Q: What does hybrid DFT (HSE06) give for AgLi2As in Cmcm?
A: The theoretical least direct gap is 0.65 eV.

Task: estimate the DFT (r2SCAN) result for a (101) slab of Nb2Na4S11 in C2.
Answer: surface energy 0.13 J/m²

Task: estimate the r2SCANh result for Al16GaAg15Se24S8 in P1 (NM calculation).
Answer: formation energy -0.81 eV per atom

Q: What does r2SCANh give for Sn7PbSr16O32 in P2/m?
A: The net magnetic moment is 0.00 μB per atom.

Q: What does a fit to the RPA's screening (on r2SCAN's bands) give for ZnBe3Te4 in R3m?
A: The inverse range of the screening is 1.20 Å⁻¹.

Q: What does DFT (r2SCAN) give for Co2Fe3Ge3 in P6_3/mcm (remark: the magnetic order is undecided)?
A: The net magnetic moment is 0.97 μB per atom.

Q: What does DFT (r2SCAN) give for Ga2Rh3Ti in Cmme?
A: The density is 9.89 g/cm³, the energy above competing phases is 7 meV/atom, the cohesive energy is 5.32 eV/atom and the states at Fermi level is 0.29 per eV per atom.

Task: estimate the hybrid DFT (HSE06) result for Ni6Al2O9 in R-3.
Answer: largest atomic moment 1.67 μB, magnetisation 0.00 T and lead of parallel spins over the best other order -58.1 meV per magnetic atom

Q: What does r2SCAN+rVV10 give for the (20-21) surface of ScAl3Te6 in P-31c?
A: The surface energy is 0.39 J/m².

Q: What does HSE06+D3 give for rock-salt CaS in Fm-3m?
A: The volume is 22.0 Å³ per atom.
Measurements on CaS (Fm-3m) find a volume of 23.03 Å³/atom (diffraction).

Q: What does r2SCAN+rVV10 give for a (010) slab of Ti3Bi2K2O10 in Aea2 (against: CdTe)?
A: The semilocal ionisation energy is 3.93 eV and the semilocal electron affinity is 0.95 eV.

Q: What does the study of adsorption in HSE06 (starting from r2SCAN's structures) give for a (102) slab of Al2MgSiP4 in I-42m (slab: large) (remark: at this coverage)?
A: The adsorption energy of H by HSE06 is -0.13 eV.